Calculated properties

Formula; Symmetry; System; experimental value; Method; Remark; Highest Γ-point phonon frequency [cm⁻¹]
PbSi5Ge6; C2, #5; -; -; SevenNet-l3i5 (machine-learned potential); without LO-TO splitting; 347
SrHfP2; R-3m, #166; under an applied pressure of 0.5 GPa; -; SevenNet-l3i5 (machine-learned potential); without LO-TO splitting; 305
Al2SbBi; R3m; -; -; PBEsol+D3; without LO-TO splitting; 323
gallium monophosphide; F-43m, #216; using the InP cell parameters; unstrained GaP (zinc blende, F-43m): highest zone-centre phonon 367 cm⁻¹ (Raman spectroscopy); PBE; without LO-TO splitting; 250
HfGeO4; I-4m2; at 6 GPa; -; PBEsol; "doubtful; without LO-TO splitting"; 784
AgLi2Sb; Fm-3m, #225; -; -; r²SCAN; "doubtful; without LO-TO splitting"; 311
Ba2SnPbO6; Fm-3m, #225; -2% equibiaxial strain in (001); -; PBE; without LO-TO splitting; 710
AgAuI2; P3m1, #156; -; -; PET-OMat-S+D3(BJ) (machine-learned potential); without LO-TO splitting; 130
Ge2SSe; -; two-dimensional structure; -; PBEsol; without LO-TO splitting; 312
Ga2PAs; P3m1, #156; -1.5% equibiaxial strain in (0001); -; PBEsol; without LO-TO splitting; 356
NbAlN2; P-3m1, #164; +2.4% equibiaxial strain in (0001); -; MACE-MPA-0 (machine-learned potential); without LO-TO splitting; 614
AuTlTe2; I-4m2, #119; -0.75% equibiaxial strain in (001); -; PBEsol; without LO-TO splitting; 139
Be12Pt; I4/mmm, #139; +0.75% uniaxial deformation along [001]; -; CHGNet 0.3.0 (machine-learned potential); without LO-TO splitting; 658
Pb3C2Ge; C2221; -; -; MACE-MPA-0 (machine-learned potential); without LO-TO splitting; 393
TiTaC2; P4/mmm; -; -; MACE-MPA-0 (machine-learned potential); without LO-TO splitting; 588
PbHgS2; R3m; -; -; rev-vdW-DF2; without LO-TO splitting; 297
SnSiC2; P3m1; -; -; SevenNet-l3i5 (machine-learned potential); without LO-TO splitting; 858
Sn4Ge3Si3; R3m; -; -; SevenNet-0 (machine-learned potential); without LO-TO splitting; 377
InGaN2; P3m1; -; -; PET-OMat-S (machine-learned potential); without LO-TO splitting; 622
ZnPb3O4; P4mm, #99; -; -; PBE+D3(BJ); without LO-TO splitting; 477
tetragonal perovskite barium metatitanate; -; -; highest zone-centre phonon 519 cm⁻¹ (polycrystal, Raman); rigid-ion Morse (force field); "doubtful; without LO-TO splitting"; 644
FeRu; P4/mmm; -; -; SevenNet-l3i5 (machine-learned potential); without LO-TO splitting; 303
TaScS2; P-6m2, #187; -; -; PET-OMAD-S (machine-learned potential); without LO-TO splitting; 409
HfSSe; -; two-dimensional structure; -; WC; without LO-TO splitting; 312